First-principles data

ordered W0.5Mo0.5SSe (P-6m2), +1.5% uniaxial strain along [1-100] by PBE+D3(BJ) -> average lateral strain -0.256 %
rhombohedral antimony (R-3m), +0.5% uniaxial strain along [11-20] by GGA-PBE -> average volume per atom 31.8 A^3/atom [observed: unstrained Sb (R-3m): volume 29.96 Å³/atom (4 K, diffraction)]
monoclinic Cr3Se4, +2% uniaxial strain along [010], other dimensions held by MACE-MPA-0 (machine-learned potential) -> ΔE vs. the undeformed cell 2.645 meV/atom, uniaxial stress σ (positive in tension) 2.049 GPa
Sn2GeSe3 (P-3m1), -3% biaxial strain in the (10-10) plane by PET-OMAD-S (machine-learned potential) -> average volume per atom 24.0 A^3/atom